Calculated properties

| compound | space group | system | functional | remark | result | experimental value |
|---|---|---|---|---|---|---|
| Ge5SiN8 | No. 216 | -1.5% biaxial strain in the (111) plane | HSE12s | - | calculated Eg^dir 3.492 eV | - |
| Al5PAs3Sb | No. 44 | - | PET-MAD-S 1.6+D3(BJ) (machine-learned potential) | without LO-TO splitting | top zone-centre optical mode 426 cm⁻¹ | - |
| CaMgAsCl | No. 166 | - | DD-r²SCANH | - | calculated Eg^dir 4.166 eV | - |
| SbRhF6 | No. 148 | - | DFT-PBEsol | - | volume 15.1 Å3/atom | - |
| Sn3PtS4Se2Te2 | No. 1 | - | r²SCAN+D3(BJ) | - | calculated Eg^dir 1.076 eV | - |
| GaSn | No. 187 | - | rMS-RPBEl | - | density of states N(E) averaged over approximately EF ± 0.2 eV 0.486 states/eV per atom | - |
| BaSrTe2 | No. 160 | - | MACE-MPA-0 (machine-learned potential) | - | Voigt–Reuss–Hill shear modulus 18.66 GPa; aggregate Young's modulus Y (VRH) 46.50 GPa; stiffness matrix element C11 52.27 GPa; stiffness matrix element C12 19.07 GPa; stiffness matrix element C13 17.23 GPa; stiffness matrix element C33 63.74 GPa | - |
| In4NP2As | No. 156 | - | DFT-r2SCAN | - | volume 23.7 Å3/atom | - |
| Cs2Na2Mg4As3P | No. 107 | at 8 GPa | DFT (LDA) | - | calculated Eg^dir 1.010 eV | - |
| magnesium metasilicate (MgSiO3) | No. 72 | +2.25% shear strain between [001] and [010] | DFT-r2SCAN | - | E(ε) − E(0) 1.090 meV atom⁻¹; tangential stress 1.115 GPa | - |
| Cd4SnSe5 | No. 139 | +1% uniaxial strain along [110] | PET-MAD-S 1.6 (machine-learned potential) | - | volume 23.8 Å3/atom | - |
| wurtz-kesterite Ag2ZnSiS4 | - | -1% uniaxial strain along [001] | DFT-HSE06 | - | calculated Eg^dir 3.057 eV; E(ε) − E(0) 0.381 meV atom⁻¹; tension-positive uniaxial stress -0.566 GPa | unstrained Ag2ZnSiS4 (Pc): optical gap 3.28 eV |
| tantalum(V) oxide (Ta2O5) | No. 65 | +2.4% shear strain between [100] and [010] | DFT-r2SCAN | - | calculated Eg^dir 3.368 eV | unstrained Ta2O5 (Amm2): band gap 4.0 eV (powder, diffuse reflectance) |
| Cl | Cmce | - | optB86b-vdW | without LO-TO splitting | top zone-centre optical mode 456 cm⁻¹ | highest zone-centre phonon 540 cm⁻¹ (15 K, Raman spectroscopy) |
| ZnS | P3m1 | -2% biaxial strain in the (11-20) plane | Stillinger-Weber (force field) | - | volume 19.4 Å3/atom | unstrained ZnS (4-layer polytype, P63mc): volume 19.81 Å³/atom (diffraction) |
| BePbPAs | No. 24 | - | PET-OMat-S (machine-learned potential) | - | formation energy -0.03 eV atom⁻¹ | - |
| AlB2P3 | No. 156 | at 12 GPa | DFT-r2SCAN | - | volume 13.3 Å3/atom | - |
| CdZn4Se4Te | No. 8 | on the lattice of MgZn4Se4Te | r²SCANh+SOC | - | calculated Eg^dir 1.881 eV | - |
| Ta2P2TeSe | C2 | - | TPSS | doubtful: it includes the strain energy of another functional's geometry | E_mix (ref. TaPSe and TaPTe, both Immm) 27.98 meV atom⁻¹ | - |
| Mg6La4CuAg | No. 42 | - | DFT-HSE06 | - | formation energy -0.13 eV atom⁻¹ | - |
| SrRuIrSe6 | No. 149 | - | DFT-HSE06 | without LO-TO splitting | top zone-centre optical mode 233 cm⁻¹ | - |
| Mg6IrRh2Cu3 | C2/m | at 12 GPa | BLYP | - | density of states N(E) averaged over approximately EF ± 0.4 eV 0.323 states/eV per atom | - |
| TaPdSi | No. 62 | - | DFT (LDA) | doubtful: it includes the strain energy of another functional's geometry | formation energy -0.67 eV atom⁻¹ | - |
| MgSc2HfN4 | No. 10 | +1% uniaxial strain along [100] | HISS+SOC | - | calculated band gap 1.22 eV | - |
| Zn3PI3 | No. 6 | - | DFT-PBEsol | without LO-TO splitting | top zone-centre optical mode 383 cm⁻¹ | - |
| Hg3CdSe2Te2 | No. 25 | on the lattice of Hg3ZnSe2Te2 | SOGGA | - | calculated band gap 0.00 eV | - |
| Na2InGaSe4 | No. 121 | - | DFT (LDA) | - | stiffness matrix element C44 0.11 GPa | - |
| CrCuTe4 | No. 10 | - | DFT (LDA) | - | density of states N(E) averaged over approximately EF ± 0.2 eV 0.419 states/eV per atom; spin polarization near EF -26.99 %; largest single-site spin moment (m_max) 2.693 μB | - |
| AuZnIn | No. 216 | - | DFT-HSE06 | without LO-TO splitting | top zone-centre optical mode 138 cm⁻¹ | - |
| Ag2Al2S3O | No. 7 | - | DFT-HSE06 | - | calculated band gap 2.61 eV | - |
| Cs2SnZn2Te4 | No. 12 | - | DFT-PBEsol | - | hole conductivity effective mass (directional harmonic mean) 0.732 m₀; Voigt–Reuss–Hill shear modulus 13.64 GPa; aggregate Young's modulus Y (VRH) 34.17 GPa; VRH Poisson's ratio 0.252; longitudinal sound velocity vl (polycrystalline) 2.745 km/s | - |
| Li10N3Br | No. 187 | - | PBEsol+D3(BJ) | - | calculated band gap 1.43 eV | - |